Compound	Space group	System	Method	V/N [Å3/atom]	measured
monoclinic AgAlSe₂ (silver aluminum diselenide)	Pm	-	PBEsol	22.2	AgAlSe2 (I-42d): volume = 23.83 Å³/atom (diffraction)
rock-salt carborundum	-	-	rSCAN	8.2	SiC (24-layer polytype, R3m): volume = 10.37 Å³/atom (diffraction)
WSSe	P3m1	-	GFN1-xTB (tight binding)	17.9	-
tetragonal SnMgO₂ (tin magnesium oxide)	P4mm	-	MACE-MPA-0+D3(BJ) (machine-learned potential)	17.1	-
hexagonal NaNbSe₂ (sodium niobium selenide)	P6₃/mmc	-1.2% biaxial strain parallel to (0001)	PBEsol	19.6	unstrained NaNbSe2 (P63/mmc): volume = 20.10 Å³/atom (diffraction)
WC-type molybdenum mononitride	P-6m2	-	PET-MAD-S 1.6 (machine-learned potential)	10.1	MoN (P63mc): volume = 10.01 Å³/atom (diffraction)
wurtzite zinc monoselenide	-	+0.75% biaxial strain parallel to (0001)	PET-OMat-S+D3(BJ) (machine-learned potential)	22.9	unstrained ZnSe (P63mc): volume = 22.39 Å³/atom (diffraction)
monoclinic F₃N₃Sc₄	C2	-	LDA	12.2	-